First-principles data

CdO (Fm-3m)
functional: r2SCAN+D3(BJ)
median energy of the optical transitions: 5.801 eV

Ni2AsSe2, free-standing 2D crystal, bilayer, 180° twist, Se on top of As
functional: DFT-r2SCAN
density of states within about 0.2 eV of the Fermi level: 0.469 states/eV per atom

BaSrHgSn (P4/mmm, no. 123), (1+1) SL
functional: DFT-HSE06
remark: doubtful: it includes the strain energy of another functional's geometry
formation energy: -0.6 eV per atom

Ti2CoRhCu2 (Amm2, no. 38), (1+1) SL
functional: DFT-PBEsol
density of states within about 0.4 eV of the Fermi level: 0.512 states/eV per atom

Cs2BiSbS4 (R3m), 2 + 2 superlattice
functional: DFT-PBEsol
volume: 29 Å³ per atom

CrCo2Ru (I-4m2, no. 119)
functional: MACE-MPA-0 (machine-learned potential)
formation energy: 0.1 eV per atom

MoB (I41/amd)
functional: DFT-PBEsol
volume: 10 Å³ per atom
measured: volume 10.23 Å³/atom (diffraction)

AgAu (Pm-3m, no. 221), (1+1) SL
functional: DFT-PBEsol
density of states within about 0.4 eV of the Fermi level: 0.281 states/eV per atom

Ta2MoFe (P4/mmm, no. 123)
functional: MACE-MPA-0 (machine-learned potential)
shear modulus (Hill average): 99.92 GPa
Young's modulus (Hill average): 266.4 GPa
elastic constant C11: 473.8 GPa
elastic constant C12: 164.9 GPa
elastic constant C13: 165.2 GPa
elastic constant C33: 458.7 GPa

FePdNi2 (P4/mmm, no. 123)
functional: DFT-PBEsol
density of states within about 0.4 eV of the Fermi level: 0.927 states/eV per atom
spin polarisation near the Fermi level: -60.42 %
largest spin moment on one atom: 2.992 μB
magnetocrystalline anisotropy (positive for an easy axis): 0.022 meV/atom
magnetocrystalline anisotropy per volume (positive for an easy axis): 0.302 MJ/m³
orbital moment of the most magnetic element: 0.059 μB

ordered Hf0.5Ti0.5PdNiAl (Pmn2_1, no. 31), (2+2) SL
functional: DFT-PBEsol
density of states within about 0.4 eV of the Fermi level: 0.674 states/eV per atom

CsAuSe (Cmcm, no. 63)
functional: DFT (LDA)
theoretical band gap: 1.5 eV

IrRh2Ga3 (P4/mmm, no. 123)
functional: r2SCAN-L
density of states within about 0.4 eV of the Fermi level: 0.423 states/eV per atom

ordered Zr0.5Ti0.5TaCo (Cmmm, no. 65), (1+1) SL
functional: DFT-r2SCAN
volume: 16 Å³ per atom

Fe3Si (Pm-3n, no. 223)
functional: DFT-PBEsol
theoretical band gap: 0.0 eV
measured: Fe3Si (Fm-3m): band gap 0 eV (metallic, no gap)

Pd2Pt2NiCu3 (P4/mmm, no. 123), (2+2) SL
functional: EAM (force field)
bulk modulus: 169 GPa

Co2LiGe (Fm-3m, no. 225)
functional: DFT-PBEsol
remark: doubtful: the average over energy may be far from the value at the Fermi level itself, and can even change the other way
density of states within about 0.4 eV of the Fermi level: 0.852 states/eV per atom

Nb6TeS (P-3), 3 + 3 superlattice
functional: DFT-PBEsol
formation energy: -0.2 eV per atom

LiAuP2 (Cc, no. 9)
functional: N12
hole mass (harmonic mean over directions): 0.345 m_e

GeBi2S2Te2 (Imm2, no. 44)
functional: DFT-r2SCAN
density: 6.287 g/cm³
mean distance to the nearest neighbour: 2.650 Å
lattice constant a: 5.721 Å
lattice constant b: 6.165 Å
lattice constant c: 12.13 Å
mean distance from Bi to its 6 nearest neighbours: 3.021 Å

Sr2CuO3 (Immm, no. 71)
functional: OFR2
density of states within about 0.4 eV of the Fermi level: 0.125 states/eV per atom

L12 Ni3Sn (Pm-3m, no. 221)
functional: DFT-r2SCAN
formation energy: -0.1 eV per atom
measured: Ni3Sn (LT, P63/mmc): formation enthalpy -93.8 kJ/mol (298 K)

YRhIn2 (Cmcm, no. 63)
functional: PET-OMat-S (machine-learned potential)
formation energy: -0.6 eV per atom

NaSrHgBi (F-43m, no. 216)
functional: DFT-r2SCAN
volume: 31 Å³ per atom